Simulation summary

r²SCAN run on triclinic BaNpO₄(OH)·H₂O (space group P1̄) (remark: without LO-TO splitting) finished: highest optical phonon frequency at Γ = 3610 cm^-1
r²SCAN+U run on MnSeO3 (space group P21/c) (remark: without LO-TO splitting) finished: highest optical phonon frequency at Γ = 880 cm^-1
r²SCAN+rVV10 run on Rb2CuBr2Cl2 (space group Cmce) (remark: without LO-TO splitting) finished: highest optical phonon frequency at Γ = 307 cm^-1
r²SCAN run on monoclinic BaSn(AsO₄)₂ (space group C2/m) (remark: without LO-TO splitting) finished: highest optical phonon frequency at Γ = 926 cm^-1
r²SCAN run on orthorhombic CaTi₅O₁₁ (space group Pnma) (remark: without LO-TO splitting) finished: highest optical phonon frequency at Γ = 917 cm^-1
r²SCAN run on trigonal AgVWO₆ (space group P3̄1c) (remark: has imaginary modes; without LO-TO splitting) finished: highest optical phonon frequency at Γ = 797 cm^-1
r²SCAN+rVV10 run on tetragonal Pb₃SnTe₄ (space group P4/mmm) (remark: has imaginary modes; without LO-TO splitting) finished: highest optical phonon frequency at Γ = 110 cm^-1 [expt.: Sn0.25Pb0.75Te (alloy, Fm-3m): highest zone-centre phonon 35.7 cm⁻¹ (film, 300 K, infrared reflectivity)]
r²SCAN run on hexagonal Ba₃Ir(CN)₃ (space group P6₃/m) (remark: without LO-TO splitting) finished: highest optical phonon frequency at Γ = 1780 cm^-1
r²SCAN+U run on monoclinic SrW₂O₆ (space group C2/m) (remark: without LO-TO splitting) finished: highest optical phonon frequency at Γ = 765 cm^-1
r²SCAN+rVV10 run on monoclinic Ag₂TaF₈ (space group C2/m) (remark: has imaginary modes; without LO-TO splitting) finished: highest optical phonon frequency at Γ = 697 cm^-1
r²SCAN+rVV10 run on tetragonal Cs₇Cd₃Br₁₃ (space group I4/mcm) (remark: without LO-TO splitting) finished: highest optical phonon frequency at Γ = 210 cm^-1
r²SCAN+U run on monoclinic Cr(BF₄)F (space group C2/c) (remark: without LO-TO splitting) finished: highest optical phonon frequency at Γ = 1154 cm^-1
r²SCAN+rVV10 run on orthorhombic Ag₂MnSnSe₄ (space group Pmn2₁) (remark: without LO-TO splitting) finished: highest optical phonon frequency at Γ = 235 cm^-1
r²SCAN run on trigonal MgPdTeO₆ (space group P3̄1c) (remark: without LO-TO splitting) finished: highest optical phonon frequency at Γ = 698 cm^-1
r²SCAN run on tetragonal tungstia (WO₃) (space group P4̄2₁m) (remark: has imaginary modes; without LO-TO splitting) finished: highest optical phonon frequency at Γ = 1058 cm^-1
r²SCAN+rVV10 run on tetragonal AgGaSiSe₄ (space group I4̄) (remark: without LO-TO splitting) finished: highest optical phonon frequency at Γ = 416 cm^-1
r²SCAN run on cubic InTaF₆ (space group Fm3̄m) (remark: has imaginary modes; without LO-TO splitting) finished: highest optical phonon frequency at Γ = 686 cm^-1
r²SCAN run on rhombohedral Hf₅Ga₂C₃ (space group R3̄m) (remark: without LO-TO splitting) finished: highest optical phonon frequency at Γ = 623 cm^-1
r²SCAN+rVV10 run on orthorhombic C₇H₆CuN₄ (space group Cmcm) (remark: without LO-TO splitting) finished: highest optical phonon frequency at Γ = 3229 cm^-1
r²SCAN run on NaNiH3 (space group Pm-3m) (remark: without LO-TO splitting) finished: highest optical phonon frequency at Γ = 1405 cm^-1
r²SCAN run on monoclinic strontium gallate (SrGa₂O₄) (space group P2₁/c) (remark: without LO-TO splitting) finished: highest optical phonon frequency at Γ = 783 cm^-1
r²SCAN run on orthorhombic La₂(CN₂)NCl (space group Cmmm) (remark: without LO-TO splitting) finished: highest optical phonon frequency at Γ = 2091 cm^-1
r²SCAN+rVV10 run on orthorhombic BaCa₂ZnSe₄ (space group Cmcm) (remark: has imaginary modes; without LO-TO splitting) finished: highest optical phonon frequency at Γ = 256 cm^-1
r²SCAN run on triclinic K₄SnSb₂F₁₄ (space group P1̄) (remark: without LO-TO splitting) finished: highest optical phonon frequency at Γ = 557 cm^-1